Calculated properties

Bi2Sc3ZrLa4Sb2 (C2) by PET-OMat-S (machine-learned potential) → atomic volume 29.4 A^3/atom
CuYSTe (P2_1/c) by r2SCAN+SOC → atomic volume 21.7 A^3/atom
CoPt (P-3m1) by EAM (force field) → atomic volume 13.0 A^3/atom; vs measured: CoPt (P4/mmm): volume 13.34 Å³/atom (diffraction)
Al4In8P6Sb3As3 (Cm) by DFT (PBEsol) → atomic volume 26.4 A^3/atom
CuMn4S8 (F-43m) by PET-OMat-S (machine-learned potential) (remark: not the ground state) → atomic volume 17.4 A^3/atom
SnBa4GeP4 (P2_1) by DFT (PBEsol) → atomic volume 29.8 A^3/atom
B11 AgTi (P4/nmm) by DFT (LDA) → atomic volume 16.1 A^3/atom; vs measured: AgTi (P4/mmm): volume 17.17 Å³/atom (diffraction)
BaSrSi3 (Amm2) by DFT (PBEsol) → atomic volume 25.2 A^3/atom
Al2CoZr3Hf3 (P-62m) by DFT (r2SCAN) → atomic volume 19.7 A^3/atom
Os12W2CrNb (P3m1) by MACE-MPA-0 (machine-learned potential) → atomic volume 14.7 A^3/atom
PtIr3Hf12 (Fm-3) by DFT (PBEsol) → atomic volume 18.7 A^3/atom
PtTaHfS6 (Cm) by r2SCAN+D3(BJ) → atomic volume 20.3 A^3/atom